We ran DFT-PBE on R-phase BiFeO3 (-2% equibiaxial strain in (10-10)) (remark: not the ground state) and found that its V/N is 12.1 Å³ per atom. When unstrained BiFeO3 (R3c) is measured, the volume is 12.36 Å³/atom (296 K, diffraction). When ordered AlP0.8Sb0.1As0.1 (Pm) is calculated with PET-MAD-S 1.6+D3(BJ) (machine-learned potential), the Voigt–Reuss–Hill shear modulus is 43.59 GPa, the E_Hill is 109.9 GPa, the Voigt-Reuss-Hill Poisson ratio ν_VRH is 0.261, the Vickers hardness (empirical model) is 6.582 GPa, the speed of sound (longitudinal, polycrystalline) is 6.943 km s⁻¹ and the S-wave velocity of the polycrystalline material is 3.951 km s⁻¹. When ordered GeS0.5Se0.5 (R-3m) is calculated with PET-OMAD-S (machine-learned potential), the elastic tensor component C44 is 58.95 GPa, the Voigt-Reuss-Hill Poisson ratio ν_VRH is 0.274, the speed of sound (longitudinal, polycrystalline) is 4.626 km s⁻¹, the S-wave velocity of the polycrystalline material is 2.582 km s⁻¹ and the θD from the mean sound velocity is 314.0 K. We ran SCAN on La2MnAlO6 (C2/m) and found that its max. atomic spin moment ms is 3.597 μ_B. We ran PBE+D3(BJ) on ordered SnS1.5Te0.5 (P3m1) (+2.4% equibiaxial strain in (0001)) and found that its out-of-plane strain normal to (0001) is -2.032 %. We ran DFT-PBE on ordered In0.75Ga0.25P (P-43m) (-3% [110] uniaxial strain, lateral dimensions fixed) and found that its energy relative to the unstrained structure is 8.706 meV atom⁻¹ and its σ_uniaxial (tensile > 0) is -3.750 GPa. We ran DFT-r2SCAN on In4AlP5 (R3m) (remark: doubtful: it includes the strain energy of another functional's geometry) and found that its E_f is -0.42 eV per atom. When SnGe2S3 (P-3m1) is calculated with PET-MAD-S 1.6 (machine-learned potential), the elastic tensor component C44 is 52.23 GPa. When Cd5Hg2SeTe6 (Imm2) (+2% biaxial strain in the (001) plane) is calculated with PET-OMAD-S+D3(BJ) (machine-learned potential), the V/N is 32.4 Å³ per atom. We ran PBE+U on Ni3GeO5 (P4/nmm) and found that its net spin moment is 0.00 μB/atom. When zinc-blende Si0.5Ge0.5 (F-43m) is calculated with DFT-PBE, the Voigt–Reuss–Hill shear modulus is 56.19 GPa, the E_Hill is 134.5 GPa, the elastic tensor component C11 is 130.6 GPa, the elastic tensor component C12 is 45.64 GPa and the elastic tensor component C44 is 67.79 GPa. We ran GFN1-xTB (tight binding) on GeC (R-3m) (at p = 4.5 GPa) (remark: doubtful: it relaxed to a cell whose proportions differ from the given one's by over 8%) and found that its electron band mass is 0.40 m0.